When monoclinic CuGaOS (space group P2$_1$/c) is calculated with GGA-PBEsol, the volume is 17 Å³ per atom.
We ran PET-OMAD-S (machine-learned potential) on double perovskite Sr$_2$CoNbO$_6$ (space group Fm-3m) and found that its volume is 11 Å³ per atom.
As measured, unstrained KNbO3 (P4mm) has a volume of 12.98 Å³/atom (diffraction). When cubic potassium niobium oxide (under uniaxial strain of +1% in the [001] direction) is calculated with HSE, the volume is 13 Å³ per atom.
We ran HSE on monoclinic LuWN$_3$ (space group C2/m) and found that its volume is 14 Å³ per atom.
When FeRuN4 (space group P21212) is calculated with PET-OMat-S (machine-learned potential), the volume is 8 Å³ per atom.
When orthorhombic W$_2$Pd$_3$Pt$_3$ (space group C222) is calculated with PET-OMat-S (machine-learned potential), the volume is 15 Å³ per atom.
We ran rev-vdW-DF2 on monoclinic ordered WSe$_{1.25}$S$_{0.75}$ (space group Cm) and found that its volume is 20 Å³ per atom.
We ran rVV10 on triclinic C$_5$H$_5$NTe$_3$ (space group P-1) (+2.4% (001) biaxial strain) and found that its volume is 15 Å³ per atom.
When tetragonal LaLuV$_2$O$_8$ (space group I-4m2) (-0.8% (100) biaxial strain) is calculated with MACE-MPA-0 (machine-learned potential), the volume is 14 Å³ per atom.
We ran GGA-PBEsol on Mn5Zn (space group Cmmm) and found that its volume is 11 Å³ per atom.
We ran rVV10 on trigonal Mn$_2$Fe$_3$In$_4$ (space group P-3m1) (at 12 GPa) and found that its volume is 15 Å³ per atom.
When monoclinic Pt$_2$PSb$_2$Cl (space group P2$_1$) is calculated with PET-OMat-S (machine-learned potential), the volume is 21 Å³ per atom.
When monoclinic Fe$_2$CoPt$_8$ (space group C2/m) is calculated with EAM (force field), the volume is 14 Å³ per atom.
We ran r²SCAN on CuScF4 (space group P-43m) (at 4 GPa) (remark: doubtful) and found that its volume is 15 Å³ per atom.
We ran N12 on trigonal MnAs$_2$O$_6$ (space group P-31m) and found that its volume is 10 Å³ per atom.
As measured, unstrained GeO2 (P42/mnm) has a volume of 9.21 Å³/atom (diffraction). When cristobalite-type germanium oxide (space group P4$_1$2$_1$2) (+1.6% (100) biaxial strain) is calculated with GGA-PBEsol, the volume is 15 Å³ per atom.